First-principles data

| Formula | Space group | System | lab value | Theory | Calculated Eg^dir [eV] |
|---|---|---|---|---|---|
| ZnTe | F-43m | +1.5% biaxial strain in the (110) plane | unstrained ZnTe (sphalerite, F-43m): band gap = 2.25 eV (at Γ) | HSE06@PBE | 2.002 |
| wurtzite BeS | P6_3mc | - | - | HSE06@PBE | 6.267 |
| trigonal SiC | P3m1 | +1.5% biaxial strain parallel to (10-10) | unstrained SiC (3C, F-43m): smallest direct gap = 6.0 eV (298 K) | HSE06 | 3.877 |
| monoclinic OsSbSe | P2_1/c | +1.6% biaxial strain parallel to (001) | - | HSE06 | 1.998 |
| orthorhombic W2MoO9 | Cmmm | under uniaxial strain of +0.75% in the [001] direction | - | PBEsol | 1.010 |
| monoclinic Sn4SSe2Te | Pm | - | - | MS2 | 0.817 |
| tetragonal Rb2PtCl4 | P4/mmm | under uniaxial strain of +1% in the [110] direction | - | PBE | 1.940 |
| orthorhombic SiO2 | Ima2 | under uniaxial strain of -2% in the [100] direction | unstrained SiO2 (P42/mnm): optical gap = 8.75 eV (single crystal, 290 K, optical absorption threshold) | HSE06@PBE | 7.669 |
| rhombohedral La5LuO9 | R3 | - | - | LDA | 3.863 |
| K2TaNbO6 | Fm-3m | - | - | PBE | 1.803 |
| orthorhombic ZnSiO3 | Ibam | under uniaxial strain of -0.5% in the [010] direction | - | HSE06@PBE | 5.586 |
| monoclinic ZnSiN2 | P2_1/c | -1.5% biaxial strain parallel to (001) | - | HSE06 | 4.702 |
| orthorhombic ZnScAlO4 | Imma | same cell size and shape as ZnGaAlO4 | - | LDA | 3.753 |
| monoclinic CaSn2CdO4 | Pm | under an applied pressure of 1.5 GPa | - | LDA | 1.328 |
| trigonal Cs4Au6S5 | P31m | under an applied pressure of 0.5 GPa | - | HSE06@PBE | 3.157 |
| orthorhombic AgCuO | Cmme | under uniaxial strain of +3.6% in the [001] direction | - | HSE06 | 1.514 |